V2RhSi2 in P4/mbm, No. 127, with the lattice vectors of Ti2RhSi2; hybrid DFT (HSE06); total magnetic moment per atom: 0.61 μB per atom
Heusler Co2MnGa in Fm-3m; hybrid DFT (HSE06) (remark: doubtful); mean atomic volume: 13.5 Å3/atom
Zr5Zn in P4/mmm; WC; density of states N(E) averaged over approximately E_F ± 0.2 eV: 1.325 states/eV per atom
ordered InAlTe1.5S1.5 in Cm, No. 8; PET-MAD-S 1.6+D3(BJ) (machine-learned potential) (remark: doubtful: the cell and its end members may not have kept one structure); energy relative to the composition-weighted average of InAlS3 and InAlTe3 in their C2/m forms: 27.75 meV/atom
Hf2PtSe3STe2 in Cm, +1% biaxial strain in the (001) plane; SevenNet-l3i5+D3(BJ) (machine-learned potential) (remark: without LO-TO splitting); maximum zone-center phonon frequency (no LO-TO splitting): 295 1/cm
TiHf2S2Se4 in C2, No. 5; BEEF-vdW; mean atomic volume: 25.4 Å3/atom
Cs2LiTlCl6 in Fm-3m, No. 225, +1.5% biaxial strain in (001), no Poisson relaxation; DFT (r2SCAN); static relative permittivity: 23.4
ScCo3B2 in P6/mmm; DFT (PBEsol); density of states N(E) averaged over approximately E_F ± 0.2 eV: 0.544 states/eV per atom; direction-averaged Drude plasma frequency: 4.498 eV; bare in-plane plasma frequency ω_p,ab: 2.145 eV; c-axis unscreened plasma energy: 7.176 eV; ρ_0λ averaged over transport directions: 10.87 10⁻¹⁶ Ω m²; basal-plane ρλ: 35.84 10⁻¹⁶ Ω m²
cubic BAs in F-43m, No. 216, [001] axis strained uniaxially by -1.5%; hybrid DFT (HSE06) (remark: without LO-TO splitting); maximum zone-center phonon frequency (no LO-TO splitting): 724 1/cm; vs experimental value: unstrained BAs (zinc blende, F-43m): highest zone-centre phonon = 698 cm⁻¹ (single crystal, 294 K, Raman spectroscopy)
VTiSn2C4 in P3m1, No. 156; DFT (PBEsol) (remark: without LO-TO splitting); maximum zone-center phonon frequency (no LO-TO splitting): 699 1/cm
ZnWSe4 in C2/c, at 1.5 GPa; DFT (LDA); density of states N(E) averaged over approximately E_F ± 0.4 eV: 0.334 states/eV per atom
Y2Co3RuP4 in C222, No. 21; DFT (PBEsol); mean atomic volume: 13.8 Å3/atom
BaRh2Cu in R-3m, No. 166; DFT (PBEsol); lowest ω_opt(Γ) (< 0 if imaginary): 42.45 1/cm; phonon contribution to the basal-plane electrical resistivity at 300 K: 38.40 μΩ-cm; e-ph resistivity at 300 K (I ∥ c): 604.5 μΩ-cm; electron-phonon coupling strength λ: 0.323; electronic mean free path ℓ at 300 K: 5.816 nm
Zr3RhGa5 in P-62m, No. 189; vdW-DF-cx; density of states N(E) averaged over approximately E_F ± 0.2 eV: 0.392 states/eV per atom
K2AuBr3Cl in Amm2, No. 38; DFT (PBEsol); bulk elastic modulus: 13 GPa
Ca2CdO3 in Immm, No. 71; hybrid DFT (HSE06); theoretical band gap E_g: 2.15 eV
LaHTeS in Pm, No. 6; MACE-MPA-0 (machine-learned potential); formation energy per atom: -1.15 eV atom⁻¹
VRh in Cmmm, No. 65, biaxial ε_∥ = +1.5%, (100) plane; HISS; lowest ω_opt(Γ) (< 0 if imaginary): 154.1 1/cm
Y2Sc6N in Fm-3m, No. 225; DFT (r2SCAN); density of states N(E) averaged over approximately E_F ± 0.2 eV: 1.746 states/eV per atom
Cd4MgZnSe5Te in Cm, No. 8, biaxial ε_∥ = -3%, (001) plane; hybrid DFT (HSE06); distance from selenium to the furthest atom in its first coordination sphere: 2.684 Å; ε_⊥ (normal to the (001) plane): 3.212 %
AgZnGa6 in P4/mmm, No. 123; WC; density of states N(E) averaged over approximately E_F ± 0.2 eV: 0.334 states/eV per atom
BaRh2Ga in R-3m, No. 166; hybrid DFT (HSE06); formation energy per atom: -0.58 eV atom⁻¹
NbZnPt2 in P4/mmm; BLYP; density of states N(E) averaged over approximately E_F ± 0.4 eV: 0.958 states/eV per atom
BaPdP in P-6m2, No. 187; hybrid DFT (HSE06); density of states N(E) averaged over approximately E_F ± 0.2 eV: 0.305 states/eV per atom; Fermi-surface average of v_F: 7.810 10⁵ m/s
Mn2Ge in P6_3/mmc, No. 194, biaxial ε_∥ = -1%, (0001) plane; DFT (r2SCAN); density of states N(E) averaged over approximately E_F ± 0.2 eV: 0.455 states/eV per atom; spin polarization around the Fermi energy: -13.21 %; largest local spin magnetic moment μ_spin: 3.414 μ_B; E(ε) − E(0): 2.391 meV/atom; mean in-plane stress (negative in compression): -3.069 GPa
TaRuFe4 in F-43m, No. 216; DFT (PBEsol) (remark: without LO-TO splitting); maximum zone-center phonon frequency (no LO-TO splitting): 398 1/cm
double perovskite K2LiAlH6, +1.6% biaxial strain in (001), no Poisson relaxation; DFT (r2SCAN); mean distance to the closest neighbouring atom: 2.013 Å; shortest bond length from Li to its first coordination sphere: 2.108 Å; distance from lithium to the furthest atom in its first coordination sphere: 2.167 Å
MgPt6Sn in P4/mmm, No. 123; hybrid DFT (HSE06); lowest ω_opt(Γ) (< 0 if imaginary): 75.19 1/cm
ordered Mg0.5Cd0.5O in I-42d, No. 122, at a pressure of 12 GPa; DD-r²SCANH; theoretical lowest direct bandgap: 4.051 eV
ScAgTe2 in P-42_1m, No. 113; DFT (PBEsol); lowest ω_opt(Γ) (< 0 if imaginary): 47.13 1/cm
Zr4Pt3NiGe4 in R3m, No. 160; DFT (r2SCAN) (remark: doubtful); κ_L along the c axis at 300 K: 6.646 W m⁻¹ K⁻¹
Tl3NbSe4 in I-43m, No. 217; DFT (PBEsol) (remark: without LO-TO splitting); maximum zone-center phonon frequency (no LO-TO splitting): 313 1/cm